Simulation summary

Q: What does PET-OMAD-S (machine-learned potential) give for Tl2HgGeTe4 in I-42m?
A: The volume is 30 Å^3/atom.
In the lab, it shows a volume of 30.85 Å³/atom (175 K, diffraction).

Q: What does MACE-MPA-0 (machine-learned potential) give for W2Mo8Cr in C2/m?
A: The volume is 15 Å^3/atom.